{"formula": "ordered Ge₀.₅Si₀.₅C", "sg": "P-6m2, hexagonal", "case": "-0.75% biaxial strain in the (0001) plane", "xc": "PBE+D3(BJ)", "E(ε) − E(0) [meV/atom]": 3.377, "mean in-plane stress σ∥ (positive = tensile) [GPa]": -5.002}
{"formula": "ordered Hf₀.₅Ti₀.₅O₂", "sg": "P2₁/c, monoclinic", "xc": "r²SCAN", "remark": "doubtful: it includes the strain energy of another functional's geometry", "energy difference ΔE with respect to the Pc phase [meV/atom]": 24.58}
{"formula": "ordered Sn₀.₇₅Ge₀.₂₅O₂", "sg": "C2/m, monoclinic", "case": "-2.4% uniaxial strain along [010], other dimensions held", "xc": "GGA-PBE", "electron effective mass [mₑ]": 0.20}
{"formula": "3R-InSe", "case": "at 1.5 GPa", "measured": "InSe (R3m) at ambient pressure: band gap 1.35 eV (at an unstated temperature, from exciton peaks in transmission)", "xc": "LDA", "theoretical band gap [eV]": 0.16}
{"formula": "ordered Ba₀.₅Sr₀.₅TiO₃", "sg": "P4/mmm, tetragonal", "xc": "CHGNet 0.3.0+D3(BJ) (machine-learned potential)", "volume per atom [Å³/atom]": 12.4}
{"formula": "Au₂ScGaO₄", "sg": "P-3m1, trigonal", "xc": "r²SCAN+D3(BJ)", "E_f [eV per atom]": -1.87}
{"formula": "GeSc₂Se₂Te₂", "sg": "I-4m2, tetragonal", "case": "-1.2% biaxial strain in the (001) plane", "xc": "r²SCAN", "lattice parameter a [Å]": 5.708, "unit-cell edge length c [Å]": 11.03, "theoretical density [g cm⁻³]": 5.321, "average nearest-neighbor distance ⟨dNN⟩ [Å]": 2.781, "shortest bond length from Ge to its first coordination sphere [Å]": 2.822, "longest Ge bond length in the first coordination shell [Å]": 2.856}
{"formula": "rhombohedral CrCl3", "sg": "R-3", "case": "-1.5% uniaxial strain along [11-20]", "measured": "unstrained CrCl3 (rhombohedral low-temperature phase, R-3): saturation moment per atom 0.75 μB (in a saturating field, 2 K, magnetization)", "xc": "vdW-DF-C09", "net magnetic moment μ [Bohr magnetons per atom]": 0.75}
{"formula": "PbSe", "sg": "F-43m", "measured": "PbSe (NaCl type, Fm-3m): zone-centre TO phonon 44 cm⁻¹ (77 K)", "xc": "r²SCAN", "remark": "without LO-TO splitting", "highest Γ-point phonon frequency [cm^-1]": 121}
{"formula": "ordered Hg₀.₂₅Zn₀.₇₅Se", "sg": "P3m1, trigonal", "xc": "PET-OMAD-S (machine-learned potential)", "C44 [GPa]": 19.60, "Hill-averaged Poisson ratio": 0.325, "aggregate compressional wave velocity VP [km s⁻¹]": 3.757, "transverse acoustic velocity vT in polycrystalline form [km s⁻¹]": 1.912, "Debye characteristic temperature from elastic data [K]": 221.6}
{"formula": "ordered Mg₀.₅Zn₀.₅Se₀.₅Te₀.₅", "sg": "P3m1, trigonal", "xc": "GGA-PBEsol", "low-frequency dielectric constant": 9.3}
{"formula": "ZrSe₂", "sg": "P-3m1, trigonal", "xc": "vdW-DF-cx", "C44 [GPa]": 18.55, "Hill-averaged Poisson ratio": 0.204}
{"formula": "MgScAlO4", "sg": "R3m", "xc": "AM05", "theoretical band gap [eV]": 4.37}
{"formula": "GeSb2S4", "case": "sheet", "xc": "rev-vdW-DF2", "remark": "doubtful: the gap is so narrow that the bands may be crossed or inverted", "theoretical smallest direct gap [eV]": 0.405}
{"formula": "rutile TiO₂", "sg": "P4₂/mnm, tetragonal", "measured": "shear modulus 115 GPa (rutile), Young's modulus 293 GPa (rutile), C11 270.1 GPa (rutile), C12 175 GPa (single crystal, 300 K), C13 149.57 GPa (rutile, single crystal, 298 K)", "xc": "GGA-PBE", "Voigt–Reuss–Hill shear modulus [GPa]": 109.2, "isotropic Young's modulus in the Voigt–Reuss–Hill (VRH) scheme [GPa]": 278.9, "C11 [GPa]": 258.7, "C12 [GPa]": 169.7, "C13 [GPa]": 148.7}
{"formula": "MgMn₄O₈", "sg": "R-3m, rhombohedral", "xc": "MS2", "average DOS within approximately ±0.4 eV of the Fermi level [states/eV per atom]": 0.222, "spin polarization ratio near the Fermi energy [%]": -100, "maximum site-projected spin moment [Bohr magnetons]": 2.388}